Ti7SiC8 [P3m1] by rev-vdW-DF2 => formation energy from the elements 0.3 eV/atom
ScLaMgO4 [I4mm, #107] by PBEsol => volume per atom 12 Å³ per atom
Ga2In4P3As3 [Cm, #8] by SCAN => computed VBM–CBM gap 0.6 eV
hexagonal close-packed Ta by TPSS => volume per atom 18 Å³ per atom [expt.: Ta (P-421m): volume = 18.41 Å³/atom (diffraction)]
PtTiSi [F-43m, #216], -0.5% [001] uniaxial strain by PBE => strain energy per atom 0.179 meV/atom, uniaxial tensile stress (negative in compression) -0.631 GPa
GeSi5 [Pmma, #51], at a pressure of 3 GPa by GFN1-xTB (tight binding) => hole effective mass mh* harmonically averaged over directions 0.271 mₑ
Ba2PCl [R-3m, #166], +3% (10-10) biaxial strain by AM05 => strain energy per atom 9.931 meV/atom, mean biaxial stress (tension positive) 1.436 GPa
BiLiRb2Cl6 [P4/mmm, #123] by PET-MAD-S 1.6 (machine-learned potential) (remark: without LO-TO splitting) => maximum zone-center phonon frequency (no LO-TO splitting) 259 cm⁻¹
ZrTi [Pm-3m], at 5 GPa by PET-OMat-S (machine-learned potential) => volume per atom 19 Å³ per atom
CaMnAsBi [I4/mmm, #139] by HSE03 (remark: doubtful: the step to a band edge, which was taken from another method's bands, may not hold here) => computed smallest direct gap 0.189 eV
Ga3In5Se5S3 [Pm, #6], +1% (001) biaxial strain by SevenNet-0+D3(BJ) (machine-learned potential) => strain energy per atom 1.584 meV/atom, mean biaxial stress (tension positive) 0.925 GPa
SiGeP2O [P2_1, #4], +0.5% (010) biaxial strain by LAK => computed smallest direct gap 2.032 eV